First-principles data

cubic SiV3 (uniaxially strained by -1% along [110]) was studied in PBEsol, where its softest optical mode frequency at q = 0 (negative if unstable) equals 119.0 cm⁻¹.

Within PET-OMat-S (machine-learned potential), MnNa2SSnTe3 (Cm) (remark: without LO-TO splitting) is found to have a top zone-centre optical mode of 277 cm⁻¹.

Cu3Au-type Cu3Pd was studied in RPA@r2SCAN, where its E_form equals -0.1 eV atom⁻¹.

Within r2SCAN, LiNbO3-type O3TiZn is found to have a lattice parameter along the a axis of 5.083 Å, a length of lattice vector c of 13.75 Å, a density ρ of 5.222 g/cc and an average nearest-neighbor distance of 1.889 Å. Experiment gives it a = 5.095, c = 13.718 Å (powder X-ray diffraction). Experiment gives O3TiZn (R-3) a density of 5.12 g/cm³ (298 K).

Within SCAN, AlMoNi2 (P63/mmc) is found to have a N(E) within ~0.2 eV of E_F of 0.854 states/eV per atom.

AlBaCuSi2 (I-4m2) (uniaxially strained by +0.8% along [001]) was studied in r2SCAN, where its N(E) within ~0.2 eV of E_F equals 0.211 states/eV per atom, its strain energy per atom equals 0.449 meV per atom and its uniaxial stress σ (positive in tension) equals 0.772 GPa.

Within LDA, alpha-O is found to have a V/N of 14 Å³ per atom.

Cd4HgS4Te (Imm2) (+2% equibiaxial strain in (001)) was studied in PET-OMat-S (machine-learned potential), where its softest optical mode frequency at q = 0 (negative if unstable) equals 28.53 cm⁻¹.

Within PET-MAD-S 1.6+D3(BJ) (machine-learned potential), CdI2-type Se2Sn (under 4 GPa pressure) is found to have a V/N of 24 Å³ per atom. Experimentally, Se2Sn (P-3m1) at ambient pressure has a volume of 25.74 Å³/atom (diffraction).

Within HSE06, AlBHfTi2 (P4/mmm) is found to have a N(E) within ~0.2 eV of E_F of 0.421 states/eV per atom, an isotropic shear modulus μ (Hill approximation) of 111.3 GPa, a Hill-averaged Young's modulus of 264.1 GPa, a C11 of 329.8 GPa, a C12 of 51.12 GPa and a C13 of 36.77 GPa.

Within PET-OMAD-S (machine-learned potential), Mo7W (Cmmm) is found to have an E_form of 0.0 eV atom⁻¹.

Cu4InLi (F-43m) was studied in LAK (remark: doubtful: it includes the strain energy of another functional's geometry), where its E_form equals -0.1 eV atom⁻¹.